According to SevenNet-0 (machine-learned potential), Rh2NiIn4 in I4/mmm, tetragonal has a shear modulus (Hill average) of 24.30 GPa, a Young's modulus (Hill average) of 68.03 GPa, an elastic constant C11 of 129.9 GPa, an elastic constant C12 of 102.2 GPa, an elastic constant C13 of 103.7 GPa and an elastic constant C33 of 141.8 GPa.
In experiments on Au3In (Pmmn), the volume is 17.98 Å³/atom (diffraction). According to PBEsol, Au3In in Pm-3m has a volume of 17.9 Å³/atom.
According to r2SCAN+D4, CsRbNa2S2 in P4mm, tetragonal has an energy of formation of -1.31 eV/atom.
According to MACE-MPA-0 (machine-learned potential), Y4AgIn in P4/mmm, tetragonal has an elastic constant C44 of 34.26 GPa, a Poisson's ratio (Hill average) of 0.290, a longitudinal speed of sound in a polycrystal of 3.818 km/s, a transverse speed of sound in a polycrystal of 2.076 km/s and an elastic Debye temperature of 226.2 K.
According to PET-OMAD-S (machine-learned potential), Sn5S4Se in I4/mmm, tetragonal has an energy of formation of -0.45 eV/atom.
At the PBEsol level, GaAl2P2As in I-4m2, tetragonal ((001) in-plane biaxial strain of +3%) shows a volume of 21.7 Å³/atom.
According to PBEsol, TiTaCd2 in P4/mmm, tetragonal (remark: without LO-TO splitting) has a top optical phonon of 217 cm-1.
At the BEEF-vdW level, BeInAlSe4 in I-4, tetragonal shows an energy of formation of -0.72 eV/atom.